Computed values

crystal  symmetry  system  theory  remark  result  observed
PbSn2ZnTe4  P4mm  2 GPa  r²SCAN  -  atomic volume 30 A^3/atom  -
Nb6C5As  P-31m  -  GGA-PBEsol  -  formation energy from the elements -0.4 eV per atom  -
Y5LiIn4  P4/mmm  -  OFR2  -  electronic density of states near the Fermi level (within about 0.2 eV) 0.707 states/eV per atom  -
tetragonal WO3  P4/ncc  +1.5% uniaxial strain along [001], other dimensions held  r²SCAN  doubtful  hole effective mass (harmonic mean over directions) 2.969 m_e  -
MgCuAgI4  Ama2  -  PET-OMat-S (machine-learned potential)  -  atomic volume 36 A^3/atom  -
Ba2Nb5O9  P4/mmm  biaxially strained by +1% in the (001) plane  PBEsol+DMFT  -  largest screened d-shell local moment in the paramagnetic phase 0.161 μB; largest instantaneous d-shell moment m_inst 1.554 μB; quasi-particle mass in units of the bare band mass 1.167  -
ruthenium tetroxide  C2/c  biaxially strained by -2% in the (001) plane  rev-vdW-DF2  -  computed lowest direct bandgap 2.377 eV  -
Ga2SeS  R3m  +2% biaxial strain in the (0001) plane  rev-vdW-DF2  -  hole effective mass (harmonic mean over directions) 0.243 m_e; strain energy 6.148 meV/atom; average in-plane stress (tensile positive) 2.141 GPa  -
CrAu2  I4/mmm  -  HSE  -  atomic volume 17 A^3/atom  -
Zr3Mo3Ge2Si  P-62m  -  HSE  -  electronic density of states near the Fermi level (within about 0.2 eV) 0.668 states/eV per atom  -
MnP-type iridium monosilicide  -  biaxially strained by +0.5% in the (001) plane  WC  -  computed band gap 0.0 eV  -
Tl2Al2SeS3  C2/m  -  vdW-DF3-opt2  -  effective mass of electrons 0.80 m_e  -
Sc3Ga2N5  I-4m2  -  GGA-PBEsol  -  atomic volume 13 A^3/atom  -
Ga4AlP2As3  Imm2  -  GGA-PBEsol  doubtful  extinction coefficient k at 589 nm 0.441  -
RhPt6Ag3  P3m1  -  MACE-MPA-0 (machine-learned potential)  -  arithmetic mean of the Voigt and Reuss shear moduli 44.85 GPa; Young's modulus (Voigt–Reuss–Hill average) 124.0 GPa; elastic tensor component C11 283.5 GPa; elastic tensor component C12 155.8 GPa; elastic tensor component C13 115.1 GPa; elastic tensor component C33 252.7 GPa  -
Ca2Au2Ag3  C2/m  -  optB86b-vdW  -  electronic density of states near the Fermi level (within about 0.2 eV) 0.300 states/eV per atom  -
scheelite-type zirconium germanate  -  biaxially strained by -0.5% in the (001) plane  r²SCAN  -  lattice parameter a 4.854 angstrom; lattice constant c 10.64 angstrom; density ρ 6.037 g/cm^3; average nearest-neighbour interatomic distance 1.832 angstrom; smallest first-neighbour distance of zirconium 2.136 angstrom; d_max from Zr to its first coordination shell 2.278 angstrom  unstrained ZrGeO4 (scheelite, I41/a): a = 4.871, c = 10.57 Å
Sc2PtPdGa2  P-6m2  -  HSE  doubtful: it includes the strain energy of another functional's geometry  formation energy from the elements -1.1 eV per atom  -
LaCo4B  P6/mmm  no spin  TASK  -  electronic density of states near the Fermi level (within about 0.4 eV) 1.365 states/eV per atom  -
AgTlVF6  F-43m  biaxially strained by -3% in the (111) plane  PET-OMat-S (machine-learned potential)  -  strain energy 3.312 meV/atom; average in-plane stress (tensile positive) -0.936 GPa  -
W3Co2Al3  P-62m  -  PET-OMat-S (machine-learned potential)  -  elastic tensor component C44 89.45 GPa; polycrystalline Poisson's ratio ν (Hill average) 0.335; isotropic aggregate V_P 5.187 km/s; transverse wave speed c_T in a polycrystalline solid 2.585 km/s; θ_D from elastic constants 353.6 K  -
cesium magnesium fluoride  Pm-3m  -  GGA-PBEsol  -  formation energy from the elements -3.2 eV per atom  -
Ca7Bi3O2  I4/mmm  biaxially strained by +2.4% in the (001) plane  r²SCAN  -  lattice parameter a 4.844 angstrom; lattice constant c 26.07 angstrom; density ρ 5.099 g/cm^3; average nearest-neighbour interatomic distance 2.681 angstrom; smallest first-neighbour distance of bismuth 3.227 angstrom; d_max from Bi to its first coordination shell 3.452 angstrom  -
lanthanum diantimonide  P4/nmm  -  r²SCAN  -  formation energy from the elements -0.9 eV per atom  LaSb2 (Cmce): formation enthalpy -276 kJ/mol (300 K, direct-reaction isoperibol calorimetry)